First-principles data

| formula | symmetry | system | functional | remark | result | measured |
|---|---|---|---|---|---|---|
| TiGeO4 | Cmmm | (010) surface, 9.6 Å film | PBEsol | - | ionization potential 7.47 eV | - |
| zinc-blende BeSe | F-43m | - | PET-OMAD-S (machine-learned potential) | - | volume 16.9 Å³ per atom | - |
| Al2Ga2InAs5(11-20) | R3m, no. 160 | 6.1 Å thick layer | LDA | - | mean distance to the nearest neighbour 2.445 Å; distance between the film's outermost nuclei 4.835 Å; shortest distance between two atoms 2.408 Å | - |
| Ge2Sb2Se5 | Cm, no. 8 | - | PET-MAD-S 1.6 (machine-learned potential) | - | formation energy -0.19 eV per atom | - |
| Ga2CuAgO4 | P-6m2, no. 187 | - | PBEsol | - | volume 11.4 Å³ per atom | - |
| GeSn3Si2N8 | Pm, no. 6 | - | GLLB-SC | doubtful | hole mass (harmonic mean over directions) 3.192 m_e | - |
| Sn3SiO8 | C2/m, no. 12 | neutral vacant Sn site (site 2 of 2), supercell size: 36 atoms | PBE | - | net spin moment of the cell 3.961 μB; largest spin moment on one atom 0.501 μB | - |
| SiC | R3m, no. 160 | neutral antisite Si on the C sublattice, +2% biaxial strain in the (111) plane, 54-atom supercell | PBE0@PBE | - | calculated widest gap near the Fermi level 2.307 eV; calculated gap between filled and empty levels 2.307 eV | undoped SiC (4-layer polytype, P63mc): band gap = 3.27 eV (optical) |
| Al2ScYN4 | P1, no. 1 | - | PBEsol | - | formation energy -1.49 eV per atom | - |
| Ni2GeSi | P21 | (100) surface, 13.6 Å film | PBE | - | work function 4.55 eV | - |
| Zr3Ge3N8 | C2, no. 5 | - | LDA | - | calculated widest gap near the Fermi level 1.528 eV; calculated gap between filled and empty levels 1.528 eV | - |
| B3AlP2As2 | Cm | (010) surface, 6.8 Å film | PBE | - | ionization potential 5.16 eV | - |
| trigonal Ti2C(11-20) | R-3m, no. 166 | 7.6 Å thick layer | PET-OMAD-S (machine-learned potential) | - | surface energy 2.91 J/m² | - |
| Ni(311) | Fm-3m, no. 225 | 11.4 Å thick layer | PET-OMat-S (machine-learned potential) | - | surface energy 2.46 J/m² | Ni (Fm-3m): mean surface energy = 1.94 J/m² (at melting point, in vacuum, zero creep) |
| Al2LaGe2 | P-3m1, no. 164 | neutral antisite Ge on the Al sublattice, (0001) biaxial strain ε = -1.5%, 45-atom cell, relative to the pure elements | PET-OMat-S (machine-learned potential) | - | formation energy 0.71 eV | - |
| Li3PS4 | I-42m, no. 121 | neutral antisite P on the S sublattice, vs. pure elements, 32 atoms/cell | PBE | doubtful: it includes the strain energy of another functional's geometry | formation energy 2.45 eV | - |